MgGeAs2 [I-42d, No. 122] | PET-OMAD-S (machine-learned potential) | atomic volume 24.6 Å³/atom
Sc2SbSe [P-6m2] | rSCAN | atomic volume 23.4 Å³/atom
sodium cadmium indium selenide NaCd2InSe4 [I-42m, No. 121] | DFT (PBEsol) | atomic volume 29.1 Å³/atom
CoC2N2SeS [Cm] | rVV10 (remark: doubtful) | atomic volume 16.1 Å³/atom
Mg5Si [P-62m] | revTPSS | atomic volume 20.7 Å³/atom
intermetallic TiMo2Al [F-43m, No. 216] | DFT (PBEsol) | atomic volume 15.2 Å³/atom
ordered AlP0.6Sb0.4 [R3m, No. 160] | optB88-vdW | atomic volume 24.4 Å³/atom
intermetallic NbZr2 [P6/mmm, No. 191] | SevenNet-0 (machine-learned potential) | atomic volume 21.2 Å³/atom
CdZn2S2Se [Imm2, No. 44] | Stillinger-Weber (force field) | atomic volume 22.4 Å³/atom
Hf3S2Se3Te [P3m1, No. 156], -2.4% equibiaxial strain in (0001) | DFT-LDA | atomic volume 22.2 Å³/atom
GeH3Cl [Cmc2_1, No. 36] | DFT-LDA | atomic volume 13.7 Å³/atom
CSi3 [P-3m1, No. 164] | HSE06 hybrid DFT | atomic volume 14.6 Å³/atom
Ba2Ag2SeTeF2 [P4mm, No. 99] | HSE06 hybrid DFT | atomic volume 24.0 Å³/atom
Hf2N2S [I4/mmm] | r2SCAN meta-GGA | atomic volume 20.0 Å³/atom
bismuth rhodium iodide BiRhI6 [C2, No. 5], -1.5% strain applied along the [100] axis | r2SCAN+D3(BJ) | atomic volume 38.5 Å³/atom
ordered Cs0.2K0.4Rb0.4F [C2/m, No. 12], -1% strain applied along the [001] axis | r2SCAN meta-GGA | atomic volume 21.8 Å³/atom
intermetallic V8Rh [I4/mmm, No. 139], +2.4% strain applied along the [001] axis | PET-OMat-S (machine-learned potential) | atomic volume 13.5 Å³/atom
intermetallic SrMg4Sc [F-43m, No. 216], +0.8% strain applied along the [110] axis | BEEF-vdW | atomic volume 27.2 Å³/atom
ZrTiPbS2 [Cmcm] | DFT (PBEsol) | atomic volume 20.0 Å³/atom
Rb4HCl3 [Cmmm, No. 65], pressurized to 2 GPa | DFT-LDA | atomic volume 28.7 Å³/atom
Mg2Ge2P3N [C2] | r2SCAN meta-GGA | atomic volume 18.8 Å³/atom
Sn2Ge2RuP4 [P1, No. 1] | DFT (PBEsol) | atomic volume 19.7 Å³/atom
D022 NbNi3, +2% strain applied along the [001] axis | r2SCAN+rVV10 | atomic volume 12.0 Å³/atom [measured: unstrained NbNi3 (I4/mmm): volume = 12.14 Å³/atom (diffraction)]
La4S2TeSeH4 [C2/m], -0.75% biaxial strain in the (010) plane | DFT (PBEsol) | atomic volume 18.6 Å³/atom
Pb2OSe [I-42d] | DFT (PBEsol) | atomic volume 28.6 Å³/atom
HfTiTe6 [Pm] | rev-vdW-DF2 | atomic volume 28.9 Å³/atom
gamma-P3N5 [Imm2], -3% uniaxial strain along [100] | SCAN+rVV10 | atomic volume 9.0 Å³/atom [measured: unstrained P3N5 (Imm2): volume = 9.25 Å³/atom (diffraction)]
ordered Mg0.75Zn0.25Te [P-43m, No. 215], +1.5% equibiaxial strain in (111) | r2SCAN meta-GGA | atomic volume 33.1 Å³/atom
HfZr2Ru3Fe3Si3 [Imm2, No. 44] | DFT (PBEsol) | atomic volume 13.6 Å³/atom
Si7C [P-4m2, No. 115], pressurized to 10 GPa | GFN1-xTB (tight binding) | atomic volume 17.4 Å³/atom
AgIn2Au [I4mm] | PET-OMAD-S (machine-learned potential) | atomic volume 21.1 Å³/atom
GeSi3 [Pmmn], -1.5% biaxial strain in the (001) plane | Tersoff (force field) | atomic volume 20.3 Å³/atom